Simulation summary

GGA-PBEsol predicts that Ba2LaRuO6 (R-3) has a maximum site-projected spin moment of 1.952 μ_B. When Ba2LaRuO6 (P-1) is measured, the ordered moment is 1.96 μB (powder, for Ru, neutron diffraction).
GGA-PBE predicts that neutral V_O in Co3O4 (I41/amd, No. 141) (28-atom host supercell) has a maximum site-projected spin moment of 2.337 μ_B.
RPBE gives Hf2TiVO8 (P2/m) a maximum site-projected spin moment of 0.993 μ_B.
HSE gives Co3SrBa2O6 (C2, No. 5) a maximum site-projected spin moment of 2.338 μ_B.
HSE03 gives Cu2Ga2InAlO8 (Pm, No. 6) a maximum site-projected spin moment of 0.800 μ_B.
GGA-PBE gives the (11-20) surface of CuCrS2 (R3m) (5.2 Å film) a maximum site-projected spin moment of 3.415 μ_B.
revTPSS predicts that VTiO4 (P21/m, No. 11) has a maximum site-projected spin moment of 0.930 μ_B.
GGA-PBEsol gives Al2TiYO6 (R3, No. 146) a maximum site-projected spin moment of 0.754 μ_B.
LDA+U gives ZrMnO3 (R3c, No. 161) (remark: not the ground state) a maximum site-projected spin moment of 4.473 μ_B.
LAK gives substitutional vanadium on the Sn site (site 1 of 2) in Sn3SrBa2O9 (P4/mmm, No. 123) (1 out of 6) a maximum site-projected spin moment of 0.976 μ_B.
LDA gives MnPS3 (C2/m, No. 12) a maximum site-projected spin moment of 4.275 μ_B. Experiment gives MnPS3 (C2/m) an ordered moment of 4.43 μB (monoclinic layered, antiferromagnetic, for Mn, neutron powder diffraction).
LDA predicts that neutral V_C in 2H-SiC (36-atom host supercell) has a maximum site-projected spin moment of 0.017 μ_B.
GGA-PBEsol predicts that a NiVSi(110) slab (F-43m, No. 216) (9.6 Å slab) has a maximum site-projected spin moment of 0.002 μ_B.
r²SCAN predicts that MnCd3Te4 (Pmm2, No. 25) has a maximum site-projected spin moment of 4.394 μ_B.
GGA-PBE predicts that a MnCdTe2(11-20) slab (P3m1, No. 156) (6.8 Å slab) (remark: not the ground state) has a maximum site-projected spin moment of 4.699 μ_B.
GGA-PBEsol predicts that a sheet of FeCl3 (remark: not the ground state) has a maximum site-projected spin moment of 3.809 μ_B.